crystal  symmetry  system  theory  remark  result  expt.
Ag2Ca  P6_3/mmc, No. 194  -  r²SCAN  -  total magnetic moment per atom 0.00 μB per atom  -
GeHoSi  Cmcm, No. 63  -  r²SCAN  -  theoretical density 7.20 g/cm³; energy relative to the most stable decomposition products 62 meV atom⁻¹; DOS at the Fermi level 0.39 per eV per atom  -
B2Bi2O7Zn  Pba2, No. 32  -  r²SCAN  -  theoretical band gap 2.96 eV  B2Bi2O7Zn (phase not stated): band gap = 3.03 eV
Cd4O9Ta2  P-3c1, No. 165  -  HSE06  -  total magnetic moment per atom 0.00 μB per atom  -
Y7TaSi8O28  P1  -  r²SCAN  -  bulk modulus 144 GPa  -
AgCuHgSiS4  I-4  -  a search for surface states (r²SCAN)  -  theoretical intrusion of empty surface bands into the bulk gap 0.00 eV; theoretical extent of occupied surface states into the band gap 0.00 eV; theoretical portion of the bandgap spanned by surface states 0.00 eV  -
GaZn3Zr2  Fmmm, No. 69  -  r²SCAN  -  bulk modulus 118 GPa  -
ordered Hg0.8Cd0.2Te  P3m1, No. 156  -  r²SCAN+rVV10  -  G 13 GPa; elastic modulus (E) 35 GPa  Hg0.8Cd0.2Te (alloy, F-43m): Young's modulus = 48.1 GPa (single crystal, (111) face, Bridgman-grown)
S3Tm2  Pnma, No. 62  -  HSE06+D3  -  V/N 19.6 Å³ per atom  S3Tm2 (R-3c): volume = 24.11 Å³/atom (diffraction)
(321) A15 IrTi3 surface  -  -  r²SCAN+rVV10  -  work function 3.75 eV  -
AlF2H  C2/c, No. 15  -  DD-r²SCANH  -  DD-r2SCANH minimum direct gap minus fundamental gap 0.00 eV  -
Mg2MnIr5B2  P4/mbm  -  r²SCAN  -  ΔE_f -0.53 eV atom⁻¹  -
(201) Nb4O5 surface  P4_2/nmc, No. 137  -  the study of adsorption in HSE06 (starting from r²SCAN's structures)  -  H adsorption energy (HSE06) -0.945 eV  -
ordered ZnSiSb1.5P0.5  C2, No. 5  -  r²SCAN  -  theoretical density 4.83 g/cm³; energy relative to the most stable decomposition products 66 meV atom⁻¹; cohesive energy of the solid 3.00 eV atom⁻¹  -
(101) chalcopyrite InLiTe2 surface  -  -  r²SCAN  -  specific surface energy 0.35 J m⁻²  -
ScAuZn  Cmcm  -  r²SCAN  -  theoretical density 9.47 g/cm³; cohesive energy of the solid 3.64 eV atom⁻¹; DOS at the Fermi level 0.386 per eV per atom  -
(114) La3Ni4P4 surface  Immm, No. 71  spin polarisation off  r²SCAN  -  work function 3.13 eV  -
Ca3Ga3TaSi2O14  P321  -  HSE06  -  theoretical smallest valence-to-conduction band separation at the same k-point 5.99 eV; theoretical band gap with SOC 5.87 eV; theoretical density 4.60 g/cm³; energy relative to the most stable decomposition products -6 meV atom⁻¹  density = 4.63 g/cm³ (langasite type, single crystal, 298 K)
Pb7MnSn8Te16  Cm  -  r²SCAN  -  G 19 GPa; elastic modulus (E) 47 GPa  -
Ag16S8Se16Sn7W  Pm, No. 6  -  r²SCAN+rVV10  -  G 9 GPa; elastic modulus (E) 25 GPa  -
Pb3Tb14Se24  C2  -  HSE06  4f levels left out  theoretical smallest valence-to-conduction band separation at the same k-point 2.55 eV  -
CaH5Sc  C2/c, No. 15  -  r²SCAN  -  G 36 GPa; elastic modulus (E) 90 GPa  -
O6Sr3Te  P2_1/c, No. 14  -  HSE06  -  theoretical band gap 5.15 eV  -
BiMn2O6  P-31m, No. 162  -  r²SCAN  -  total magnetic moment per atom 0.00 μB per atom  -
Cd8Mg8OSe7Te8  P1, No. 1  -  HSEsol  -  theoretical band gap with SOC 0.98 eV; theoretical density 4.85 g/cm³; energy relative to the most stable decomposition products 139 meV atom⁻¹  -
F5GaMn  C2/c, No. 15  -  r²SCAN+rVV10  -  ΔE_f -2.91 eV atom⁻¹  -
In2GaSb3  I-4m2  -  r²SCAN+rVV10  -  V/N 32.5 Å³ per atom  -
Sc5C  C2/m  -  r²SCAN  -  total magnetic moment per atom 0.00 μB per atom  -
Rh2Sn2Ti  P-3m1, No. 164  -  r²SCAN  -  V/N 18.3 Å³ per atom  -
CoSiY  P4/nmm, No. 129  -  r²SCAN  -  theoretical density 5.55 g/cm³; energy relative to the most stable decomposition products -37 meV atom⁻¹; cohesive energy of the solid 5.22 eV atom⁻¹; DOS at the Fermi level 0.45 per eV per atom  -
WCu3Si8P12  P1  -  r²SCAN  -  V/N 18.1 Å³ per atom  -
(010) Al3NiRu2 surface  Cmmm, No. 65  spin polarisation off  r²SCAN  -  specific surface energy 2.41 J m⁻²  -